DFT results

Q: What does HSE06 give for cesium scandium selenide (CsScSe2) (space group R-3m)?
A: The computed energy band gap is 2.24 eV.

Task: estimate the r2SCAN+rVV10 result for niobium arsenide (NbAs) (space group I4_1md) (+2% (110) biaxial strain).
Answer: computed energy band gap 0.00 eV
As measured, unstrained NbAs (I41md) has a band gap of 0 eV (a metal, no gap).